DFT results

According to DFT-PBE, Tl4CsI5 [C2/m] has a calculated band gap of 2.57 eV. At the HSE06 with spin-orbit coupling level, Ag2PdCl4 (silver tetrachloropalladate) [C2/m] shows a calculated band gap of 1.99 eV. According to optB86b-vdW, Ta3HfTe6 [Cm] has a calculated band gap of 0.00 eV. At the DD-r2SCANH with spin-orbit coupling level, CsGaCl4 (cesium tetrachlorogallate) [I-4] shows a calculated band gap of 8.05 eV. According to DFT (r2SCAN), RbLaF4 [Pnma] has a calculated band gap of 7.12 eV. According to DD-r2SCANH with spin-orbit coupling, Cu2BaF8 [I422] has a calculated band gap of 7.29 eV. According to r2SCAN+rVV10, LiNaGeS3 [Cm] has a calculated band gap of 2.64 eV. According to optB86b-vdW, ordered CsSr0.5Ca0.5Br3 [C2/m] has a calculated band gap of 4.45 eV. According to hybrid DFT (HSE06), Be2CaN2 [P-3m1] has a calculated band gap of 3.08 eV. At the hybrid DFT (HSE06) level, R-manganese dioxide shows a calculated band gap of 3.07 eV. When MnO2 (β, P42/mnm) is measured, the band gap is 0.26 eV. At the DFT (r2SCAN) level, AuCu4Tm [F-43m] (remark: 4f levels left out) shows a calculated band gap of 0.00 eV. According to hybrid DFT (HSE06), Al2CrTe4 [I4/m] has a calculated band gap of 2.23 eV. According to DFT (r2SCAN), La2W2C3 [C2/m] has a calculated band gap of 0.00 eV. According to hybrid DFT (HSE06), chalcopyrite CuBS2 has a calculated band gap of 2.74 eV. In the lab, it shows an optical gap of 3.61 eV (at an unstated temperature, by diffuse reflectance, on a powder). According to hybrid DFT (HSE06), Yb4BaO5 [I4/m] has a calculated band gap of 0.85 eV. According to HSEsol, SnLiNaS2 [P4/nmm] has a calculated band gap of 1.04 eV. At the DFT (r2SCAN) level, Fe5Li3S8 [Pm] shows a calculated band gap of 0.00 eV. According to r2SCAN+rVV10, PdNa2Br5 [P1] has a calculated band gap of 0.42 eV. According to DFT (r2SCAN), AlAg2Li [Fm-3m] has a calculated band gap of 0.00 eV. At the hybrid DFT (HSE06) level, IrLuS3 [Pnma] shows a calculated band gap of 2.17 eV. According to hybrid DFT (HSE06), GaCsSe3 [P21/c] has a calculated band gap of 2.73 eV. As measured, it has an optical gap of 2.17 eV (at an unstated temperature, by diffuse reflectance, on a powder). At the DFT (r2SCAN) level, Ir5NiHf2 [P4/mmm] shows a calculated band gap of 0.00 eV. According to hybrid DFT (HSE06), CdSe [Fm-3m] has a calculated band gap of 0.35 eV. Experimentally, CdSe (phase not stated) has a band gap of 1.7 eV (n-type electrode). According to hybrid DFT (HSE06), Sn2Hf5Se12 [R-3m] has a calculated band gap of 0.87 eV.